DFT results

When GeSnTe2 [#8] is calculated with PBEsol, the volume is 28.4 Å³/atom.
Measurements on unstrained O3PbRb2 (Cmc21) find a volume of 20.34 Å³/atom (diffraction). When O3PbRb2 [#36] (-1% biaxial strain in the (001) plane) is calculated with PBE, the volume is 21.0 Å³/atom.
We ran PBEsol on Pb4Se5Sn [#139] and found that its volume is 28.0 Å³/atom.
We ran PET-OMat-S (machine-learned potential) on FeMnPdPt [#47] (remark: not the ground state) and found that its volume is 14.4 Å³/atom.
When Ge3Ni2Pt2Si [#6] (+1% biaxial strain in the (001) plane) is calculated with MACE-MPA-0 (machine-learned potential), the volume is 15.0 Å³/atom.
When Chevrel phase InMo6S8 (-2.25% biaxial strain in the (0001) plane) is calculated with PBEsol, the volume is 17.7 Å³/atom.
We ran PBEsol on CdHgTe2 [#156] and found that its volume is 34.4 Å³/atom.
In experiments on MnSb (P63/mmc), the volume is 21.42 Å³/atom (diffraction). When manganese antimonide [#63] is calculated with PW91, the volume is 20.5 Å³/atom.
We ran PET-OMat-S (machine-learned potential) on TiZrN2 [P-6m2] and found that its volume is 10.9 Å³/atom.
When Mo3VS8 [Imm2] is calculated with r2SCAN+D3(BJ), the volume is 17.6 Å³/atom.
When GeSi3W2 [#74] (at 3 GPa) is calculated with PBE, the volume is 13.9 Å³/atom.
When SnSi4C5 [Cm] (+0.5% uniaxial strain along [010]) is calculated with PET-OMAD-S (machine-learned potential), the volume is 11.3 Å³/atom.
Experimentally, Mg2Pb (Fm-3m) at ambient pressure has a volume of 26.62 Å³/atom (diffraction). We ran r2SCAN on magnesium plumbide [#225] (at 1.5 GPa) and found that its volume is 25.6 Å³/atom.
When Ba2YPaO6 [Fm-3m] is calculated with PBEsol, the volume is 16.7 Å³/atom.
As measured, TiS2 (P-3m1) has a volume of 19.14 Å³/atom (diffraction). We ran LDA on titanium disulfide [#164] and found that its volume is 17.2 Å³/atom.
We ran r2SCAN on CaMn2Sb2 [#164] (-0.8% biaxial strain in the (0001) plane) and found that its volume is 26.2 Å³/atom.
When PtSeTe [#156] is calculated with rVV10, the volume is 24.1 Å³/atom.
When SrCdF4 [R-3m] is calculated with PBEsol, the volume is 14.4 Å³/atom.
When Al2Zr2O7 [C2/m] (at 8 GPa) is calculated with PBEsol, the volume is 11.5 Å³/atom.
When LuNaO4V [#57] is calculated with PBE+U, the volume is 12.2 Å³/atom.
We ran r2SCAN on HfTiV4H8 [I-4] and found that its volume is 7.8 Å³/atom.
In experiments on TiNi (P21/m), the volume is 13.64 Å³/atom (diffraction). When nitinol [#187] is calculated with PBEsol, the volume is 13.2 Å³/atom.
In experiments on unstrained ZnO (P63mc), the volume is 11.90 Å³/atom (298 K, diffraction). We ran rVV10 on zinc oxide [#123] (-2.4% biaxial strain in the (001) plane) and found that its volume is 13.7 Å³/atom.
We ran CHGNet 0.3.0 (machine-learned potential) on Al8CoCuRh2 [#65] (-1% biaxial strain in the (100) plane) and found that its volume is 15.9 Å³/atom.